Compound	Symmetry	Case	Theory	Result	experiment
BeY3PS4	P-43m, cubic	-	PBE	calculated band gap 1.7 eV	-
ScInAl2N4	P3m1, trigonal	-	GW (G0W0 from PBE)	calculated band gap 2.5 eV	-
Ta3NbC4	Pmmm, orthorhombic	-	revPBE	density of states within about 0.4 eV of the Fermi level 0.314 states/eV per atom	-
Mn3Al2O6	Cm, monoclinic	-	PBE+U	energy of formation -2.5 eV/atom	-
HgGa2S4	Aem2, orthorhombic	-	r2SCAN	calculated band gap 1.4 eV	HgGa2S4 (I-4): band gap 2.84 eV
In2GaSb3	P-3m1, trigonal	-	r2SCAN	calculated band gap 0.0 eV	-
TaGe	F-43m, cubic	P = 4 GPa	SCAN	density of states within about 0.2 eV of the Fermi level 0.679 states/eV per atom; mean Fermi velocity 4.417 10⁵ m/s	-
RuZrMo4N6	P3m1	on the lattice of HfZrMo4N6	PBE	mean distance to the nearest neighbour 2.166 Å; mean distance from the Ru site to its 6 nearest neighbours 2.204 Å	-
MnFeCl4	-	isolated sheet	PBEsol	work function 5.4 eV	-
InGa2N3	Cm, monoclinic	-	PBEsol	volume 13 Å³/atom	-
HgZnS2	P6_3mc, hexagonal	-	PET-OMat-S (machine-learned potential)	bulk modulus 57 GPa	-
CuAu-ordered Ga2PAs	P-4m2	+1.6% biaxial strain in the (001) plane	PBE	lattice constant a 4.040 Å; lattice constant c 5.551 Å; density 4.497 g/cm³; mean distance to the nearest neighbour 2.436 Å; shortest distance from Ga to its first shell of neighbours 2.422 Å; longest distance from Ga to its first shell of neighbours 2.480 Å	-
HfTa7N8	Cmmm	-	r2SCAN	density of states within about 0.4 eV of the Fermi level 0.364 states/eV per atom	-
MgZnHfSnO6	R3, rhombohedral	+2.4% uniaxial deformation along [0001]	HSE06@PBE	calculated smallest direct gap 5.015 eV	-
TiSi2O6	C2, monoclinic	+1.5% (001) biaxial strain, out-of-plane dimension fixed	HSEsol	calculated smallest direct gap 5.889 eV	-
LuAlO3	P6_3/mmc, hexagonal	-	r2SCAN	volume 11 Å³/atom	-